Computed values

Crystal & Symmetry & System & Theory & Remark & Result & experimental value \\
\hline
YInSc8Ga2N12 & C2/m & - & PET-OMat-S (machine-learned potential) & - & formation energy from the elements -1.39 eV/atom & - \\
TaWMoN3 & R3 & -0.75% biaxial strain in the (0001) plane & DFT (PBE) & - & out-of-plane strain normal to (0001) 0.447 % & - \\
Ga$_4$PbTe$_7$ & P$\bar{3}$m1, #164 & - & PBE+D3 & - & average DOS within approximately ±0.4 eV of the Fermi level 0.415 states/eV per atom & - \\
Sn & Imma, #74 & - & WC & - & average DOS within approximately ±0.4 eV of the Fermi level 0.518 states/eV per atom & - \\
Re$_2$Sn$_2$S$_7$Se & P3m1, #156 & - & PBE+D3(BJ) & - & volume 19.9 Å³/atom & - \\
Ti & Fm-3m & +0.8% uniaxial strain along [110] & GFN1-xTB (tight binding) & - & volume 18.4 Å³/atom & unstrained Ti (P63/mmc): volume = 17.66 Å³/atom (diffraction) \\
GaInSe$_2$ & P4/mmm, #123 & +4.5% biaxial strain in the (001) plane, other dimensions held & PET-OMAD-S (machine-learned potential) & without LO-TO splitting & highest Γ-point phonon frequency 152 cm^-1 & - \\
TaMoTe$_4$ & P$\bar{6}$m2, #187 & -2% biaxial strain in the (0001) plane & rev-vdW-DF2 & - & average DOS within approximately ±0.2 eV of the Fermi level 0.642 states/eV per atom; elastic strain energy 9.882 meV/atom; ⟨σ$_∥$⟩ (tension positive) -3.003 GPa & - \\
CdPbBi2 & P-4m2 & - & DFT (LDA) & - & theoretical density 10.84 g/cc; mean nearest-neighbour distance 3.165 Å; lattice constant a 4.831 Å; c-axis length 4.840 Å; mean bond length between the Pb site and its 8 nearest neighbours 3.290 Å & - \\
SnSiO$_4$ & P2$_1$, #4 & +1.8% shear strain between [100] and [010] & rigid-ion Morse (force field) & doubtful: it relaxed to a cell whose proportions differ from the given one's by over 8% & elastic strain energy 0.431 meV/atom; shearing stress 0.523 GPa & - \\
NaAgF$_2$ & R$\bar{3}$m, #166 & - & HSE06@PBE & - & calculated energy band gap 3.28 eV & - \\
Ta6GeSi & Pm-3 & +0.5% biaxial strain in the (110) plane & DFT (PBEsol) & - & average DOS within approximately ±0.2 eV of the Fermi level 1.040 states/eV per atom; elastic strain energy 0.664 meV/atom; ⟨σ$_∥$⟩ (tension positive) 1.514 GPa & - \\
CdSnPSb & R3m & on the lattice of PbSnPSb & PBE+D3(BJ) & - & calculated energy band gap 0.57 eV & - \\
WNb$_2$CN$_2$ & P3m1, #156 & -0.8% uniaxial strain along [0001] & revTPSS & - & average DOS within approximately ±0.2 eV of the Fermi level 0.190 states/eV per atom & - \\
Co$_5$Fe$_3$ & Pmm2, #25 & +0.8% biaxial strain in the (010) plane & MEAM (force field) & - & elastic strain energy 2.629 meV/atom; ⟨σ$_∥$⟩ (tension positive) 4.133 GPa & - \\
ZrCoP$_2$ & P4/nmm, #129 & - & SevenNet-0 (machine-learned potential) & without LO-TO splitting & highest Γ-point phonon frequency 373 cm^-1 & - \\
Ag4Bi3Sb & P-6m2 & - & DFT (PBE) & - & volume 26.4 Å³/atom & - \\
hexagonal BN & - & at 2 GPa & rev-vdW-DF2 & - & volume 8.5 Å³/atom & BN (P63/mmc) at ambient pressure: volume = 9.04 Å³/atom (diffraction) \\
SnSi$_2$Ge$_3$ & Imm2, #44 & +1% uniaxial strain along [001] & SevenNet-0 (machine-learned potential) & without LO-TO splitting & highest Γ-point phonon frequency 335 cm^-1 & - \\
rock-salt NbC & Fm$\bar{3}$m, #225 & +0.8% biaxial strain in the (001) plane & MEAM (force field) & without LO-TO splitting & highest Γ-point phonon frequency 546 cm^-1 & unstrained NbC (Fm-3m): zone-centre TO phonon = 17 THz (zone-centre optical mode, TO and LO not distinguished) \\
Cr$_4$ZnCoO$_8$ & F$\bar{4}$3m, #216 & - & mBJ & - & net magnetic moment μ 1.07 μB/atom & - \\
GeGa$_2$Te$_4$ & R3m, #160 & - & rVV10 & - & calculated energy band gap 0.00 eV & - \\
Ga$_4$PSb$_3$ & Pmm2, #25 & - & RPBE & doubtful: the gap is so narrow that the bands may be crossed or inverted & calculated direct band gap 0.138 eV & - \\
Al3NiN & Pm-3m & on the lattice of Fe3NiN & DFT (r2SCAN) & - & calculated energy band gap 0.00 eV & - \\